DFT results

InHg2CsTe4 (I222, #23)
functional: PET-OMat-S (machine-learned potential)
lowest optical phonon frequency at Γ (imaginary shown as negative): 17.30 1/cm

RhLa3Se2 (I4/mmm, #139)
functional: HSE06
lowest optical phonon frequency at Γ (imaginary shown as negative): 23.57 1/cm

C22H12S2 (P21), +4.5% shear strain between [010] and [100]
functional: PBEsol+D3
remark: doubtful: the cells may differ in a second way, such as a distortion that only some of them made, so their differences needn't come from the stated change
conduction-band effective mass: 2.05 m₀

C6F4I2 (P2_1/c, #14), -2% biaxial strain in the (001) plane
functional: HSE06+D3
cell volume per atom: 18.6 A^3/atom
observed: unstrained C6F4I2 (P21/c): volume = 17.39 Å³/atom (180 K, diffraction)

RuFeNa2S6 (R-3, #148)
functional: r²SCAN+SOC
D(E) averaged from about 0.2 eV below to about 0.2 eV above E_F: 0.675 states/eV per atom
maximum site-projected spin moment: 2.569 μB
maximum magnitude of the site-projected orbital moment: 0.029 μB

GaAl2Rh3Zr3 (Amm2, #38)
functional: MACE-MPA-0 (machine-learned potential)
cell volume per atom: 17.3 A^3/atom

Hg2MgSTe2 (Cm, #8), at 0.5 GPa
functional: LDA
computed electronic band gap: 0.00 eV

Mo2Co5NiAl4 (I4/mmm)
functional: PET-OMat-S (machine-learned potential)
C44: 151.3 GPa
ν_H: 0.275
v_L (polycrystal): 6.635 km/s
polycrystalline transverse sound velocity: 3.695 km/s
Debye temperature Θ_D from the average sound velocity: 533.6 K

KAsS3 (Immm, #71)
functional: LDA
cell volume per atom: 23.8 A^3/atom

AuPtTaMg (P4/nmm, #129)
functional: r²SCAN
D(E) averaged from about 0.4 eV below to about 0.4 eV above E_F: 0.548 states/eV per atom

AgPt2Ru3 (Cm, #8), +1% biaxial strain in the (001) plane, other dimensions held
functional: PET-OMAD-S (machine-learned potential)
elastic strain energy: 5.102 meV/atom
mean in-plane normal stress in the tension-positive convention: 5.499 GPa

PdHf2N (Cmcm, #63)
functional: MS1
remark: doubtful: it includes the strain energy of another functional's geometry
formation enthalpy: -1.23 eV per atom

Ag2BaGeS4 (I222, #23)
functional: HSE06
formation enthalpy: -0.90 eV per atom

Pd4Ni3Co (R3m, #160)
functional: PBEsol
cell volume per atom: 12.7 A^3/atom

manganese triiodide (MnI3) (P6_3/mcm, #193), spins parallel
functional: rev-vdW-DF2
cell volume per atom: 33.5 A^3/atom

IrMn2O4 (P2/m, #10)
functional: PBEsol
cell volume per atom: 10.8 A^3/atom